First-principles data

HSE06@PBE run on ordered Ga1.5Al0.5O3 (space group Cm) finished: computed Eg (direct) = 4.636 eV [measured: Ga1.5Al0.5O3 (alloy, monoclinic beta, C2/m): band gap = 5.15 eV (film, XPS energy loss onset)]